DFT-PBEsol gives SiWO4 [Cmmm] a density of states N(E) averaged over approximately E_F ± 0.2 eV of 0.232 states/eV per atom.

optB86b-vdW predicts that SrCaNb2O6 [P4/mmm] (remark: doubtful) has a density of states N(E) averaged over approximately E_F ± 0.2 eV of 0.244 states/eV per atom.

DFT-PBEsol gives ordered Zr₀.₅Ti₀.₅Si [Pmn2₁, #31] (+1% biaxial strain in the (001) plane, other dimensions held) a density of states N(E) averaged over approximately E_F ± 0.2 eV of 0.292 states/eV per atom, a strain energy of 2.965 meV per atom and a mean biaxial stress (tension positive) of 3.539 GPa.

DFT-r2SCAN predicts that InMnHfF₇ (indium manganese hafnium fluoride) [Cmcm, #63] has a net magnetization of 0.50 μ_B/atom.

DFT-PBEsol predicts that the Ag-Cu-Al compound AgCuAl₂ [P4mm, #99] (-3% uniaxial strain along [100]) has a length of lattice vector c of 7.701 Å, a crystal density of 6.350 g/cm^3, a nearest-neighbor distance averaged over all atoms of 2.636 Å, a shortest Ag–neighbor distance in the first coordination shell of 2.717 Å, a maximum distance from Ag to its first-shell neighbors of 2.818 Å and an average lateral strain of 1.116 %.

Measurements on unstrained LaBr3 (P63/m) find a volume of 30.98 Å³/atom (diffraction). CHGNet 0.3.0 (machine-learned potential) gives hexagonal LaBr3 [P63/m] (-2.4% biaxial strain in the (0001) plane) a volume of 31.6 A^3/atom.

HSE03 predicts that Cs₂PbO₃ (cesium lead oxide) [Cmc2₁, #36] (+2% uniaxial strain along [001]) has a calculated bandgap energy of 2.42 eV.

When unstrained InCl (P213) is measured, the volume is 29.56 Å³/atom (diffraction). DFT-PBEsol gives indium monochloride (InCl) [Cmcm, #63] (-1.2% uniaxial strain along [010]) a volume of 27.4 A^3/atom.

Experimentally, unstrained CuGaO2 (rhombohedral delafossite, R-3m) has a highest zone-centre phonon of 729 cm⁻¹ (Raman spectroscopy). AM05 gives 2H delafossite copper(I) gallium oxide (+0.8% biaxial strain in the (0001) plane) (remark: without LO-TO splitting) an ω_max(Γ) of 737 cm^-1.

In the lab, Co (P63/mmc) shows a saturation moment per atom of 1.7 μB (0 K). DFT-PBE predicts that hcp cobalt metal [P6₃/mmc, #194] has a net magnetization of 1.59 μ_B/atom.

DFT-PBEsol predicts that Ga2NP [P3m1] (-2.4% biaxial strain in the (0001) plane) has a unit-cell edge length a of 3.419 Å, a length of lattice vector c of 5.908 Å, a crystal density of 5.122 g/cm^3, a nearest-neighbor distance averaged over all atoms of 2.047 Å, a shortest P–neighbor distance in the first coordination shell of 2.233 Å and a maximum distance from P to its first-shell neighbors of 2.352 Å.

DFT-PBEsol gives the Fe-Pt-Ni compound Fe₂PtNi₉ [P4/mmm, #123] (+3% biaxial strain in the (100) plane) a volume of 11.2 A^3/atom.

revPBE predicts that C2 Si1 Ta1 [Pmm2, #25] has a density of states N(E) averaged over approximately E_F ± 0.2 eV of 0.337 states/eV per atom and an avg. Fermi velocity v_F of 3.920 10⁵ m/s.

DFT-r2SCAN predicts that PbGe2C [P-6m2] has a calculated bandgap energy of 0.00 eV.

DFT (LDA) predicts that LiHgH2 [P4/mmm] (at 10 GPa) has a calculated bandgap energy of 0.00 eV.

MACE-MPA-0 (machine-learned potential) predicts that MoSi7C8 [R3m] has a volume of 10.8 A^3/atom.